Calculated properties

Calculations on rhombohedral KDyS2 (No. 166) with PBE yield a density of states within about 0.2 eV of the Fermi level of 1.195 states/eV per atom, a mean Fermi velocity of 0.557 10⁵ m/s, a spin polarisation near the Fermi level of -99.99 % and a largest spin moment on one atom of 4.746 μB.
In experiments on Ta2O5 (Amm2), the band gap is 4.0 eV (powder, diffuse reflectance). Calculations on tetragonal Ta2O5 (No. 139) with r2SCAN+rVV10 yield a theoretical smallest direct gap of 2.095 eV.
With LDA, we obtain for monoclinic TiSnS2Se2 (No. 10) a theoretical band gap of 0.00 eV.
Calculations on MgCu2-type BaPt2 with PBEsol yield a density of states within about 0.2 eV of the Fermi level of 0.545 states/eV per atom, a shear modulus (Hill average) of 49.39 GPa, a Young's modulus (Hill average) of 130.9 GPa, an elastic constant C11 of 181.0 GPa, an elastic constant C12 of 96.93 GPa and an elastic constant C44 of 55.00 GPa.
With rigid-ion Morse (force field), we obtain for rhombohedral SrCaO2 (No. 166) a volume of 15.2 Å³/atom.
Calculations on C15 NaAu2 with PBE yield an energy of formation of -0.38 eV/atom.
Calculations on orthorhombic SnHfO4 (No. 65) with revPBE yield a theoretical band gap of 1.83 eV.
With r²SCAN, we obtain for monoclinic Sn2Ge3Si3 (No. 8) (uniaxial strain ∥ [100]: -2.4%) a density of states within about 0.4 eV of the Fermi level of 0.042 states/eV per atom.
Calculations on a sheet of HfNI with HSE06@PBE yield an ionization energy of 5.56 eV.
With revTPSS, we obtain for tetragonal Ba2FeNbO6 (No. 139) a theoretical band gap of 0.34 eV.
Calculations on rhombohedral Sc2CN (No. 166) with LDA yield an elastic Debye temperature of 736.1 K.
With PBE, we obtain for orthorhombic Au2Cu2In3Sn (No. 25) (remark: without LO-TO splitting) a top optical phonon of 169 cm-1.
With r²SCAN, we obtain for tetragonal Ba4PbTi5O15 (No. 123) an energy of formation of -3.27 eV/atom.
With PET-MAD-S 1.6 (machine-learned potential), we obtain for tetragonal CdZnO2 (No. 115) (uniaxial strain ∥ [100]: -0.75%) a volume of 13.8 Å³/atom.
With r²SCAN, we obtain for SrMg2 (Fd-3m) (remark: doubtful: it includes the strain energy of another functional's geometry) an energy relative to the P63/mmc structure of 3.18 meV/atom.
Calculations on SnS (Fm-3m) (on the lattice of GeS) with MACE-MPA-0 (machine-learned potential) yield an elastic constant C11 of 248.6 GPa, an elastic constant C12 of 53.82 GPa and an elastic constant C44 of -10.67 GPa.
Calculations on RuCoSi4 (R-3m) (at 16 GPa) with PBEsol yield a volume of 12.7 Å³/atom.
Calculations on PtCuAl (F-43m) with PBEsol (remark: without LO-TO splitting) yield a top optical phonon of 269 cm-1.
With PBE, we obtain for LuScInN3 (Imm2) a mean electron mass of 0.37 m_e.
Calculations on orthorhombic TiPtSiGe (No. 31) (uniaxial strain ∥ [100]: +3%) with r²SCAN (remark: doubtful: the average over energy may be far from the value at the Fermi level itself, and can even change the other way) yield a density of states within about 0.2 eV of the Fermi level of 0.342 states/eV per atom.
Calculations on a sheet of In5GaTe4Se2 with PBE yield an ionization energy of 5.48 eV.
With PBEsol, we obtain for monoclinic Ga3NPAs (No. 8) ((001) in-plane biaxial strain of +0.5%) a longest distance from P to its first shell of neighbours of 2.385 Å and a strain normal to the (001) plane of -0.418 %.
With PET-OMAD-S (machine-learned potential), we obtain for orthorhombic ZrTiSi2 (No. 47) a lowest optical phonon at the zone centre (negative if imaginary) of 95.05 cm⁻¹.
Calculations on orthorhombic IrCuAl2 (No. 65) with SevenNet-l3i5 (machine-learned potential) yield a bulk modulus of 137 GPa.
Calculations on Pd4GeSi (P-6m2) with PET-OMat-S (machine-learned potential) yield an energy of formation of -0.46 eV/atom.
With r²SCAN, we obtain for tetragonal BaS2 (No. 139) a mean electron mass of 0.51 m_e.
Calculations on tetragonal NaLaTi2O6 (No. 121) with BLYP yield a mean electron mass of 0.76 m_e.
With PBE, we obtain for YCd4SbO4 (P4/mmm) (at 7.5 GPa) a lattice constant a of 4.644 Å, a lattice constant c of 7.880 Å, a density of 7.078 g/cm³, a mean distance to the nearest neighbour of 2.298 Å, a shortest distance from Sb to its first shell of neighbours of 2.874 Å and a longest distance from Sb to its first shell of neighbours of 2.874 Å.
When Cu2HgSnSe4 (I-42m) is measured, the volume is 24.25 Å³/atom (diffraction). With MACE-MPA-0 (machine-learned potential), we obtain for stannite-type Cu2HgSnSe4 a volume of 25.5 Å³/atom.
Calculations on rhombohedral CsPbCl3 (No. 160) (biaxially strained by +1% in the (0001) plane, cell otherwise fixed) with HSE06@PBE yield a theoretical smallest direct gap of 2.569 eV.
Measurements on BaSnO3 (Pm-3m) find a smallest direct gap of 3.5 eV (cubic perovskite, approximate). Calculations on cubic BaSnO3 (Pm-3m) with HSE06@PBE yield a theoretical smallest direct gap of 2.955 eV.
Calculations on hexagonal Fe7Ru (No. 187) with SCAN yield a volume of 10.3 Å³/atom.